First-principles data

BEEF-vdW run on B2 GaRh (space group Pm-3m) finished: formation energy from the elements = -0.66 eV atom⁻¹; vs measured: formation enthalpy = -0.759 eV per atom (give or take 0.024, by direct synthesis calorimetry)
HSE06 run on delafossite CuLaO2 (remark: the highest of several in any direction) finished: wavenumber of the LO mode at the zone centre = 698 cm^-1